First-principles data

At the HSEsol level, an atomically thin sheet of orthorhombic Bi1 Sb1 Se3 (Pmn2_1) (thickness 1 layer) shows a calculated bandgap energy of 1.32 eV.
According to DFT-PBEsol, TiTa2Ge6 (C222) has a calculated bandgap energy of 0.00 eV.
At the HSE12s level, scheelite-type HoVO4 shows a calculated bandgap energy of 4.57 eV. Measurements on HoVO4 (I41/amd) find a band gap of 3.79 eV (optical absorption).
At the DFT (LDA) level, the (101) tetragonal Cr4 Ni1 V5 surface (P4/mmm) (film thickness 8.5 Å) shows a calculated bandgap energy of 0.00 eV.
According to HSEsol, the (010) monoclinic RuP4 surface (film thickness 9.3 Å) has a calculated bandgap energy of 1.03 eV. In the lab, bulk RuP4 (r, CdP4 type, P21/c) shows a band gap of 0.38 eV (powder, 300 to 500 K, thermal gap, twice the resistivity activation energy, resistivity vs temperature).
At the DFT (LDA) level, the (11-20) hexagonal Cu1 Mg1 P1 surface (P6_3mc) (film thickness 7.9 Å) shows a calculated bandgap energy of 0.79 eV.
According to r2SCAN-L, the (100) tetragonal Ni2 P2 Sr1 surface (I4/mmm) (film thickness 15.6 Å) has a calculated bandgap energy of 0.00 eV. Experiment gives bulk Ni2 P2 Sr1 (phase not stated) a band gap of 0 eV (a metal, no gap).
According to DFT-HSE06, the (010) monoclinic Ba2 F1 N2 surface (C2/c) (film thickness 6.2 Å) has a calculated bandgap energy of 0.00 eV.
According to r2SCAN+rVV10, the (100) monoclinic Co3 Ru2 surface (C2/m) (film thickness 10.9 Å) has a calculated bandgap energy of 0.00 eV.
At the MS0 level, the (100) surface of Ti3Ge2 (P4/mbm) (10.1 Å film) shows a calculated bandgap energy of 0.00 eV.
At the r2SCANh level, LaH2Cl (C2/m) shows a calculated bandgap energy of 3.28 eV.
At the HISS level, monoclinic N5 O1 Zr6 (C2/m) shows a calculated bandgap energy of 0.00 eV.
At the HSEsol level, tetragonal I1 O4 Rb1 (I4_1/a) shows a calculated bandgap energy of 4.64 eV.
According to DFT-PBEsol, the (11-20) surface of Hf2AsP (P63/mmc) (5.5 Å film) has a calculated bandgap energy of 0.00 eV.
At the DFT-r2SCAN level, the (100) tetragonal Ag1 Ca1 Cu1 Si2 surface (I-4m2) (film thickness 6.2 Å) shows a calculated bandgap energy of 0.00 eV.
At the HISS+SOC level, the (100) orthorhombic Mg2 O3 Sr1 surface (Immm) (film thickness 8.3 Å) shows a calculated bandgap energy of 3.77 eV.